Calculated properties

r2SCAN meta-GGA gives SnTe (Pm-3m) a mean atomic volume of 29.4 Å³ per atom. When SnTe (Fm-3m) is measured, the volume is 31.55 Å³/atom (diffraction).
PBE+U predicts that Cr2VMg2O8 (Cmce) has a largest atomic spin magnetic moment of 2.050 μ_B.